First-principles data

Fe₂GeO₄ (Fd3̄m)
functional: r²SCAN+D3
remark: D3 may have made this false
formation energy: -1.57 eV per atom

alpha-Rh₂O₃
functional: vdW-DF3-opt2
formation energy: -0.85 eV per atom
observed: Rh2O3 (phase not stated): formation enthalpy = -383 kJ/mol (298 K)

auricupride (AuCu₃)
functional: SCAN
formation energy: -0.09 eV per atom
observed: formation enthalpy = -28.45 kJ/mol (quoted from Orr)

Si-wadeite (K₂Si₄O₉)
functional: BLYP
formation energy: -2.66 eV per atom
observed: K2Si4O9 (triclinic, P-1): formation enthalpy = -4315.8 kJ/mol, or -2.982 eV/atom (298 K)

MnGeP₂ chalcopyrite
functional: r²SCAN+rVV10
formation energy: -0.26 eV per atom

CeCu2Si2 (I4/mmm)
functional: r²SCANh
formation energy: -0.67 eV per atom

tetragonal BaC2 (I4/mmm)
functional: PET-OMat (a learned potential that was trained on PBE), at its own relaxed structure and not DFT's
formation energy: 0.08 eV per atom
observed: formation enthalpy = -74.9 kJ/mol, or -0.259 eV/atom (298.15 K)

CaI₂ (P3̄m1)
functional: SCAN
formation energy: -1.81 eV per atom
observed: formation enthalpy = -535.9 kJ/mol (298 K)

NaAsSe2 (Pbca)
functional: PBE0
formation energy: -0.61 eV per atom

antifluorite Li₂O
functional: DFT (r2SCAN)
formation energy: -1.98 eV per atom
observed: formation enthalpy = -598 kJ/mol (298 K, Kubaschewski thermochemical tables)

Ag3VO4 (C2/c)
functional: BLYP
formation energy: -1.27 eV per atom

Ni31Si12 (P321)
functional: vdW-DF3-opt2
formation energy: -0.49 eV per atom
observed: formation enthalpy = -1850 kJ/mol

rock-salt SnTe
functional: r²SCAN+rVV10
formation energy: -0.28 eV per atom
observed: formation enthalpy = -60.6 kJ/mol, or -0.314 eV per atom (give or take 0.043, at 298 K, by mass spectrometry of the vapour)

rock-salt MgS (Fm-3m)
functional: DFT-PBE
formation energy: -1.44 eV per atom
observed: formation enthalpy = -351.6 kJ/mol (298 K)

Fe₂BP₃O₁₂ (P6₃/m)
functional: LAK
formation energy: -2.30 eV per atom

epsilon-SnCu₃ (Cmcm)
functional: AM05
formation energy: -0.03 eV per atom
observed: SnCu3 (phase not stated): formation enthalpy = -8 kcal/mol (298 K)

erlichmanite (OsS₂)
functional: r²SCAN, corrected for spin-orbit coupling
formation energy: -0.48 eV per atom
observed: formation enthalpy = -34.9 kcal/mol (298 K)

NbKO₃ (Pm3̄m)
functional: r²SCAN+D3
formation energy: -2.80 eV per atom
observed: NbKO3 (orthorhombic perovskite, Amm2): formation enthalpy = -1336 kJ/mol (powder, 298 K, oxide melt solution calorimetry with thermochemical cycle)

tetragonal spinel NbZnLiO₄
functional: HSEsol
formation energy: -2.40 eV per atom

ErSi (Cmcm)
functional: r²SCAN+D3
formation energy: -0.92 eV per atom

schreibersite (Fe₃P)
functional: DFT (LDA)
formation energy: -0.37 eV per atom
observed: formation enthalpy = -40 kcal/mol (298 K)

A15 GaMo₃ (Pm3̄n)
functional: vdW-DF-cx
formation energy: -0.18 eV per atom
observed: formation enthalpy = -66.4 kJ/mol (powder, high-temperature direct synthesis calorimetry)

β-Mg₂Si
functional: DFT (r2SCAN)
formation energy: -0.20 eV per atom
observed: formation enthalpy = -67 kJ/mol

AuSc (Pm3̄m)
functional: PBE+D3
formation energy: -0.83 eV per atom
observed: formation enthalpy = -152 kJ/mol